[HSE06] Ca₂LaNbO₆ (I4/m): calculated smallest valence-to-conduction band gap at the same k-point = 4.716 eV
[OFR2] ordered Zn₀.₅Cd₀.₅Se (Pmc2₁): calculated smallest valence-to-conduction band gap at the same k-point = 1.050 eV; vs measured: Zn0.5Cd0.5Se (alloy, F-43m): band gap 2.1 eV (experimental value quoted from Adachi's 2009 compilation)
[PBEsol] ordered Ga₀.₇₅Al₀.₂₅P₀.₂₅As₀.₇₅ (R3m), +2.4% equibiaxial strain in (11-20), other strain components zero: calculated smallest valence-to-conduction band gap at the same k-point = 0.483 eV
[PBEsol+U] HfO₃Zn (R-3): calculated smallest valence-to-conduction band gap at the same k-point = 4.306 eV
[HSE06] CdZnTe2 (R3m): calculated smallest valence-to-conduction band gap at the same k-point = 1.653 eV
[GW (G₀W₀@HSE06)] BiK₃O₉Ta₂ (P-3m1): calculated smallest valence-to-conduction band gap at the same k-point = 4.056 eV
[PBEsol] Ag₃As₂O₈Sc (C2/m), under uniaxial strain of +3% in the [010] direction: calculated smallest valence-to-conduction band gap at the same k-point = 1.075 eV
[HISS] Cl₂FHgTl (P2₁/m): calculated smallest valence-to-conduction band gap at the same k-point = 4.081 eV
[HSE06] KLaTi2O6 (Imm2): calculated smallest valence-to-conduction band gap at the same k-point = 3.524 eV
[HSE06] B2PAs (P-4m2): calculated smallest valence-to-conduction band gap at the same k-point = 2.029 eV
[HSE06] magnesium cyanamide (P6₃/mmc), under uniaxial strain of -1.2% in the [1-100] direction: calculated smallest valence-to-conduction band gap at the same k-point = 5.371 eV, strain energy = 0.748 meV atom⁻¹, uniaxial stress (tension positive) = -1.658 GPa
[HSEsol] Cs2HgTe2 (I4/mmm): calculated smallest valence-to-conduction band gap at the same k-point = 2.393 eV, optical transition energy (median) = 5.385 eV